Computed values

formula  symmetry  system  method  atomic volume [Å3/atom]  observed
SnGe  Pmna, #53  (001) plane strained biaxially by +1%  DFT (PBEsol)  28.7  -
CdMg2O3  I-4m2, #119  -  DFT (PBE)  13.7  -
YCd3  Fm-3m  -  DFT (PBEsol)  21.9  volume = 25.45 Å³/atom (diffraction)
Li2AgSn  F-43m, #216  at a pressure of 20 GPa  PBEsol+D3(BJ)  13.2  Li2AgSn (F-43m) at ambient pressure: volume = 17.58 Å³/atom (diffraction)
SiC  P3m1  at 1 GPa  rev-vdW-DF2  10.9  SiC (27-layer polytype, R3m) at ambient pressure: volume = 10.34 Å³/atom (diffraction)
lonsdaleite silicon  -  (0001) plane strained biaxially by +3.6%  DFT-LDA  20.9  unstrained Si (Fd-3m): volume = 20.02 Å³/atom (diffraction)
Al8As7Bi  Pmm2  -  GFN1-xTB (tight binding)  23.5  -
molybdenum monocarbide  P3m1, #156  (0001) plane strained biaxially by +3%  DFT-LDA  11.8  -
CuBiF4  R-3m, #166  -  DFT (PBE)  14.8  -
PZT 50/50  R3m, #160  uniaxial [0001] strain of -1%  DFT (PBEsol)  13.2  -
NbAl5  P6322, #182  -  optB88-vdW  16.7  -
TiIrCo2  P4/mmm, #123  (110) plane strained biaxially by -1%  DFT (PBEsol)  11.9  -
BeSe  P63/mmc  -  GFN1-xTB (tight binding)  15.1  -
IrPt3GeSi3  Pm, #6  -  DFT (PBEsol)  15.0  -
PbTiN2  R-3m  at 8 GPa  PET-OMat-S (machine-learned potential)  12.7  -
CuVSSe  Pmm2, #25  (001) plane strained biaxially by +1%  PET-OMat-S (machine-learned potential)  20.5  -
aluminum arsenide  -  (001) plane strained biaxially by +1%  WC  23.2  unstrained AlAs (F-43m): volume = 22.67 Å³/atom (diffraction)
SiGeC14  Imm2  -  DFT (PBE)  7.1  -
CoPt4Al7  P2/m, #10  at a pressure of 4 GPa  DFT (PBEsol)  16.4  -
AlCo6Ge3Si3  P-6m2, #187  at a pressure of 3 GPa  DFT (PBE)  12.3  -
CaMg2Ni9  R-3m, #166  -  DFT (PBE)  13.3  -
GeSn2  P-3m1  at 4.5 GPa  DFT (PBE)  29.5  -
PbSe  Cmcm  -  DFT-LDA  27.1  PbSe (Fm-3m): volume = 28.71 Å³/atom (diffraction)
rock-salt LiCl  Fm-3m  at 3 GPa  DFT (r2SCAN)  15.4  LiCl (Fm-3m) at ambient pressure: volume = 17.00 Å³/atom (diffraction)